Computed values

Calculations on BaSrZn2Si2 (space group P-3m1) with r2SCAN meta-GGA yield a volume of 25 Å3/atom.

With DFT (PBEsol), we obtain for TiNbMoCu (space group F$\bar{4}$3m, #216) ((001) in-plane biaxial strain of +1%, no out-of-plane cell relaxation) a density of states N(E) averaged over approximately E$_{F}$ ± 0.2 eV of 1.004 states/eV per atom, a Fermi velocity averaged over the Fermi surface of 3.360 10⁵ m/s, an E$_{strain}$ of 3.580 meV atom⁻¹ and a mean biaxial stress (tension positive) of 3.747 GPa.

With optB86b-vdW, we obtain for Nb$_{8}$Ga (space group Fmmm, #69) a density of states N(E) averaged over approximately E$_{F}$ ± 0.2 eV of 0.946 states/eV per atom.

Calculations on LiIrIn2 (space group Fm-3m) with DFT (PBEsol) yield a volume of 17 Å3/atom. In experiments on LiIrIn2 (Fm-3m), the volume is 16.88 Å³/atom (diffraction).

With BEEF-vdW, we obtain for Cs$_{2}$ZnCl$_{4}$ (space group I4/mmm, #139) a CBM effective mass of 0.56 m0.

Calculations on GeTe (space group Pmn21) with r2SCANh yield a computed band-gap energy of 0.9 eV. In the lab, GeTe (amorphous) shows an optical gap of 0.7 eV (298 K, Tauc gap).

With SOGGA11, we obtain for In3GaSb4 (space group I-42m) (remark: doubtful: the gap is so narrow that the bands may be crossed or inverted) a computed lowest direct bandgap of 0.104 eV.

Calculations on Pb$_{5}$S$_{3}$Se$_{2}$ (space group R$\bar{3}$m, #166) with r2SCAN+rVV10 (remark: doubtful) yield a CBM effective mass of 0.15 m0.

Calculations on CoAlSi (space group P21/m) with DFT (PBEsol) yield a unit-cell edge length a of 4.538 Å, a b lattice parameter of 3.852 Å, a unit-cell parameter c of 4.835 Å, a crystal density of 4.729 g cm⁻³, an avg. NN distance r$_{NN}$ of 2.304 Å and an interaxial angle β in the conventional cell of 108.7 deg.

With BEEF-vdW, we obtain for In$_{3}$BN$_{2}$P$_{2}$ (space group P$\bar{4}$m2, #115) a computed band-gap energy of 0.0 eV.

With DFT (PBEsol), we obtain for K2HgSiSe4 (space group I-42m) (+1.2% uniaxial strain along [001]) a volume of 27 Å3/atom.

With HSE06 hybrid DFT, we obtain for Nb$_{2}$AuC (space group R$\bar{3}$m, #166) ((10$\bar{1}$0) plane strained biaxially by +0.5%) a computed band-gap energy of 0.0 eV.

Calculations on PtAg3 (space group Pm-3m) (at 4 GPa) with HSE06 hybrid DFT yield a lowest q = 0 optical phonon frequency ν$_{opt}$ (minus sign if imaginary) of 118.4 1/cm.

With HSE06+BSE, we obtain for Mg$_{4}$ZnO$_{5}$ (space group R$\bar{3}$m, #166) ((0001) plane strained biaxially by +1.6%) a binding energy E$_{b}$ of the lowest-energy direct exciton of 0.622 eV and a real part of the complex refractive index at 589 nm with excitonic effects of 1.877.

With DFT (PBEsol), we obtain for Sr2AgP (space group R-3m) a CBM effective mass of 0.24 m0.

With DFT-LDA, we obtain for Zr$_{2}$Ni$_{2}$Sn (space group Cmmm, #65) a lowest q = 0 optical phonon frequency ν$_{opt}$ (minus sign if imaginary) of 93.39 1/cm.